Simulation summary

DFT-PBE gives AlWO4 (C2/m) a V/N of 10.2 Å³ per atom. Measurements on AlWO4 (C2/m) find a volume of 9.78 Å³/atom (diffraction). r²SCAN+rVV10 gives TlScSe2 (R-3m) a V/N of 25.7 Å³ per atom. DFT (r2SCAN) predicts that PbGeO3 (Pm-3m) has a V/N of 11.4 Å³ per atom. Experimentally, PbGeO3 (R-3) has a volume of 17.08 Å³/atom (293 K, diffraction). DFT-PBE gives SrEuAuAs (F-43m) a V/N of 27.0 Å³ per atom. DFT (r2SCAN) predicts that SrZn2 (P4/nmm) has a V/N of 24.7 Å³ per atom. Experiment gives SrZn2 (Imma) a volume of 24.28 Å³/atom (diffraction). DFT (r2SCAN) gives RbAgC2 (P-6m2) a V/N of 33.0 Å³ per atom. DFT (r2SCAN) gives Nb3N (R-3c) a V/N of 14.9 Å³ per atom. DFT (r2SCAN) predicts that WNiP (P-62m) has a V/N of 12.2 Å³ per atom.